Calculated properties

Task: estimate the PBE result for the (100) surface of NbW2Mo2 in C2/m (6.5 Å film).
Answer: calculated band-gap energy 0.00 eV

Q: What does r2SCAN give for the (001) facet of Ta2NbGe6 in C222 (6.8 Å thick layer)?
A: The calculated band-gap energy is 0.00 eV.

Task: estimate the PBEsol result for the (11-20) facet of InGa2As3 in P3m1 (6.2 Å thick layer).
Answer: calculated band-gap energy 0.27 eV

Task: estimate the PBE result for the (100) facet of ScZr3Si4 in Imm2 (7.6 Å thick layer).
Answer: calculated band-gap energy 0.00 eV

Q: What does PBE give for GaIn2P2As in Cm?
A: The calculated band-gap energy is 0.43 eV.

Task: estimate the PBE result for the (001) facet of pyrite-type platinum diphosphide (5.7 Å thick layer).
Answer: calculated band-gap energy 0.52 eV

Q: What does HSE06@PBE give for ordered Sn0.75Ge0.25O2 in I-42m?
A: The calculated band-gap energy is 2.63 eV.

Q: What does HSE06@PBE give for the (001) facet of rubidium fluoride in Fm-3m (13.7 Å thick layer)?
A: The calculated band-gap energy is 6.82 eV.
In experiments on bulk RbF (Fm-3m), the band gap is 10.3 eV.

Task: estimate the r2SCAN result for the (100) facet of GeSi5 in Imm2 (H-passivated thin film, t = 3.9 Å).
Answer: calculated band-gap energy 2.35 eV

Task: estimate the HSE06@PBE result for ordered Sb2S1.5Te1.5 in Cm.
Answer: calculated band-gap energy 0.55 eV

Task: estimate the r2SCAN result for L12-ordered NiPt3.
Answer: calculated band-gap energy 0.00 eV

Task: estimate the GW (G₀W₀@PBEsol) result for thortveitite (scandium disilicate) in C2/m.
Answer: calculated band-gap energy 7.32 eV

Task: estimate the GW (G₀W₀@PBE) result for AlGa3Te2SeS in P3m1.
Answer: calculated band-gap energy 1.11 eV

Q: What does HSE03 give for K3NaTe2O8 in P-3m1?
A: The calculated band-gap energy is 4.15 eV.

Task: estimate the HSE06@PBE result for the (110) facet of Ca3BN3 in P4/mmm (10.0 Å thick layer).
Answer: calculated band-gap energy 1.73 eV

Task: estimate the HSE06@PBE result for LiCaN in Pnma.
Answer: calculated band-gap energy 2.45 eV

Q: What does PBE give for the (100) facet of Ta3Ga2 in P4/mbm (10.3 Å thick layer)?
A: The calculated band-gap energy is 0.00 eV.

Q: What does PBE give for the (100) facet of ordered Mg0.5Zn0.5F2 in P-421m (4.7 Å thick layer)?
A: The calculated band-gap energy is 4.72 eV.

Task: estimate the MS2 result for the (110) surface of rock-salt NaCl in Fm-3m (12.1 Å film).
Answer: calculated band-gap energy 4.88 eV
In the lab, bulk NaCl (Fm-3m) shows a band gap of 8.5 eV.

Q: What does r2SCAN give for the (100) facet of D023 titanium trialuminide (5.8 Å thick layer)?
A: The calculated band-gap energy is 0.00 eV.
Measurements on bulk TiAl3 (phase not stated) find a band gap of 0 eV (metallic, no gap).

Q: What does HSE06 give for the (11-20) facet of ordered InAs0.4Sb0.6 in R3m (9.0 Å thick layer)?
A: The calculated band-gap energy is 1.32 eV.
Experimentally, bulk InAs0.4Sb0.6 (alloy, F-43m) has an optical gap of 0.1 eV (298 K, approximate composition of gap minimum; may be raised by Moss-Burstein shift, optical absorption).

Task: estimate the WC result for a (001)-oriented film of copper (approx. thickness 11 Å, Al instead of the outermost Cu).
Answer: calculated band-gap energy 0.00 eV

Q: What does PBE give for TiVO4 in Cmcm?
A: The calculated band-gap energy is 0.00 eV.

Task: estimate the LDA result for a (11-20)-oriented film of ordered GaP0.5Sb0.5 (slab thickness ca. 8 Å, Miller indices {110} in the underlying cubic lattice, Bi substitution at the outermost Sb positions).
Answer: calculated band-gap energy 0.74 eV